formula, space group, system, functional, calculated band gap [eV], experimental value
(112̄0) trigonal YAlN₂ surface, "P3m1, No. 156", 5.2 Å film, PBE0@PBE, 3.11, -
(010) ferroelectric sodium nitrite surface, -, 5.4 Å film, DFT (PBE), 2.53, "bulk NaNO2 (Imm2): optical gap 3.14 eV (single crystal, 298 K, approximate, optical absorption edge)"
tetragonal ordered Al₀.₅In₀.₂₅Ga₀.₂₅Sb, "P4̄2m, No. 111", -, GW (G0W0 from PBEsol), 0.77, -
monoclinic ordered ZnIn₀.₅Ga₁.₅O₄, "Cm, No. 8", -, HSE06@PBE, 2.87, -
tetragonal Cs₂AgBiIBr₅, "I4mm, No. 107", -, DFT (PBE), 1.00, -
rhombohedral ordered In₀.₅Ga₀.₅S₀.₅Se₀.₅, "R3m, No. 160", "2D sheet, 1 layer", r2SCAN+D3(BJ), 2.34, -
W2SSe3, Pmc21, -, r2SCAN meta-GGA, 1.08, -
Li2TaNbO6, R3, -, mBJ, 4.98, -
WMoTe4, Pmmn, "sheet, 2 layers", HSE06@PBE, 1.41, -
trigonal HfSn₃S₈, "P3̄m1, No. 164", -, HSE06@PBE, 1.58, -
monoclinic ordered AlP₀.₂₅As₀.₇₅, "Pm, No. 6", -, r2SCAN meta-GGA, 2.04, -
(010) monoclinic BiSbSeTe₂ surface, "Cm, No. 8", 4.2 Å film, DFT (PBEsol), 1.15, -
rhombohedral Zn₂PBr, "R3m, No. 160", "2D sheet, 1 layer", PBE+rVV10L, 0.36, -
Mn₃Ir, -, "(0001) surface slab, about 8 Å thick", DFT (PBEsol), 0.00, -
rhombohedral ordered ZnS₀.₆Se₀.₄, "R3m, No. 160", -, HSE06 hybrid DFT, 2.87, -
vacancy-ordered double perovskite Cs2SnCl6, Fm-3m, -, HSE06@PBE, 3.97, "optical gap 3.97 eV (cubic vacancy-ordered double perovskite, powder, UV-visible reflectance/absorption)"